Simulation summary

[r²SCAN+rVV10] TlSmS2 [R-3m]: cell volume per atom = 27 A^3/atom
[r2SCAN meta-GGA] Sr7Tl6Br2 [I4/mmm]: formation energy per atom = -0.9 eV per atom
[r2SCAN meta-GGA] Hg6Sb2OF12 [P1]: magnetic moment = 0.0 μ_B/atom
[r2SCAN meta-GGA] KBa3Ge4 [Pmm2]: formation energy per atom = -0.6 eV per atom
[r²SCAN+rVV10 with independent particles and HSE06's gap] YOBr3 [Cmc21]: high-frequency dielectric constant ε∞ in the independent-particle approximation = 4.29, polarization anisotropy of the absorption onset = 1.34 eV, theoretical maximum solar cell efficiency for a film 500 nm thick = 2.5 %, absorption coefficient at 589 nm = 0.00 per μm
[r²SCAN+rVV10] Sr2Hg2Te [R-3m]: cell volume per atom = 32 A^3/atom
[r²SCAN+rVV10] BiSeI (bismuth selenoiodide) [C2/m]: cell volume per atom = 36 A^3/atom [experiment: BiSeI (Pnma): volume = 32.34 Å³/atom (293 K, diffraction)]
[r²SCAN+rVV10] KNa2PO4 [P-1] (remark: without LO-TO splitting): highest phonon wavenumber at q = 0 (without LO–TO splitting) = 1074 1/cm
[Boltzmann equation in r²SCAN+rVV10] NaLaSe2 [R-3m], temperature: 300: average lattice thermal conductivity at 300 K (r2SCAN+rVV10) = 3.40 W m⁻¹ K⁻¹, smallest principal value of the lattice thermal conductivity tensor at 300 K from the Boltzmann transport equation with r²SCAN = 1.62 W m⁻¹ K⁻¹, ratio of maximum to minimum directional lattice thermal conductivity at 300 K from the Boltzmann transport equation with the r2SCAN functional = 2.66, mean phonon Γ/ω at 300 K (r2SCAN BTE) = 2.0 %, fractional contribution of intermode tunnelling to κph at T = 300 K from the phonon Boltzmann equation in r2SCAN = 3 %
[r²SCAN, of the electrons alone, at long wavelengths] RaPbHf2S6 [R3]: linear birefringence = 0.088, refractive index = 2.933
[r2SCAN meta-GGA] CuBe2BTe4 [I-4]: crystal density = 5.63 g/cc, energy above the convex hull of competing phases = 105 meV per atom, cohesive energy (E_coh) = 3.49 eV per atom
[r2SCAN meta-GGA] Li2MgPt2Al3 [P-4m2]: formation energy per atom = -0.8 eV per atom